Computed values

orthorhombic CdHgSeTe (Pmm2, No. 25) by PET-MAD-S 1.6 (machine-learned potential) → formation energy -0.44 eV per atom
HgMg2STe2 (P3m1) by PET-OMat-S (machine-learned potential) → lowest optical phonon at the zone centre (negative if imaginary) 28.09 cm⁻¹
BeZnS2 (P3m1), +3% biaxial strain in the (0001) plane by PBE → lattice constant a 3.749 Å, lattice constant c 5.950 Å, density 3.176 g/cm³, mean distance to the nearest neighbour 2.198 Å, shortest distance from Zn to its first shell of neighbours 2.333 Å, longest distance from Zn to its first shell of neighbours 2.346 Å
orthorhombic IrTe₂ (Pnnm, No. 58) by PET-OMat-S (machine-learned potential) (remark: without LO-TO splitting) → highest zone-center phonon frequency 191 cm⁻¹
Bh CoPt (P6̄m2, No. 187) by PBEsol → volume 13.1 Å³ per atom [experiment: CoPt (P4/mmm): volume = 13.34 Å³/atom (diffraction)]
rutile HfO₂ (P4₂/mnm, No. 136) by HSE06 → calculated band gap 5.52 eV [experiment: HfO2 (amorphous): band gap = 5.7 eV (electron energy loss spectroscopy)]
tetragonal O₃PbV (P4mm, No. 99), AFM stacking of FM (100) layers by PBE → net magnetic moment 0.00 μB per atom
tetragonal AlBN₂ (P4̄m2, No. 115), -2% isotropic strain within the (100) plane by r²SCAN → energy relative to the unstrained cell 14.66 meV/atom, mean in-plane stress, positive in tension -14.66 GPa